compound; space group; expt.; theory; theoretical band gap Eg [eV]
CaLaRh2P2; Imm2; -; r²SCAN; 0.0
BiCd2O2(AsO4); Cmc21; -; DD-r²SCANH with spin-orbit coupling; 4.7
Hf2Se3S3; Pm; -; HSE06 with spin-orbit coupling; 1.1
AgGdTe2; P3m1; -; HSE; 1.7
delafossite CuNbN2; -; optical gap = 1.3 eV (optical absorption onset); r²SCAN; 0.5
orthorhombic silver aluminate; -; band gap = 2.95 eV (powder); HSE; 2.4
Sr2PtGaGe2; P3m1; -; r²SCAN+rVV10; 0.0
Tl2Pb2Ge2O7; P-3m1; -; DD-r²SCANH with spin-orbit coupling; 4.3
SrCu2Si; P63/mmc; -; r²SCAN; 0.0
LaAgTa2O7; I-4m2; -; DD-r²SCANH with spin-orbit coupling; 3.7
LiZnBO3; C2/c; -; r²SCAN; 4.4
CsAgI2; Cmc21; -; r²SCAN; 2.9
Ba2Sn; Pnma; -; HSE; 0.4
BaGaSnH; P3m1; -; HSE; 0.8
InSnTeI; Pmn21; -; HSE; 1.3
LiB3; I-4m2; -; G0W0 with spin-orbit coupling; 1.4
SiH2; C2/m; -; HSE; 3.6
Ta5As4; I4/m; -; r²SCAN; 0.0
BiPO4 (bismuth phosphate); P21/m; band gap = 4.54 eV (powder, diffuse reflectance); HSE; 5.2
Bi(TeO3)F; P21/c; -; G0W0 with spin-orbit coupling; 4.6
rhombohedral cesium lead fluoride; -; -; r²SCAN+rVV10; 4.1
CdAs2 (cadmium diarsenide); I4122; band gap = 1.0 eV (tetragonal); r²SCAN+D4; 0.6
Al2GeSiS2; P21/m; -; HSE; 1.2
Mo2SbS2; P21/m; -; r²SCAN; 0.0
Li2Be2Se3; R-3m; -; HSE06+D3; 3.4
NaBiNb2S4; R-3m; -; DFT-LDA; 0.0
HfNF; P21/c; -; HSE; 3.7
ordered In0.5Ga0.5Br; Pmma; -; HSE; 1.3
Cs4BaI6; P4/mmm; -; HSE; 3.9
alpha-zirconium nitride bromide; -; -; rev-vdW-DF2; 1.8
NaBiTi2O6 (sodium bismuth titanate); Pmc21; NaBiTi2O6 (alloy, R3c): band gap = 3.26 eV (diffuse reflectance); HSE; 3.8
Pb2SeI2; P-3m1; -; r²SCAN+rVV10; 1.6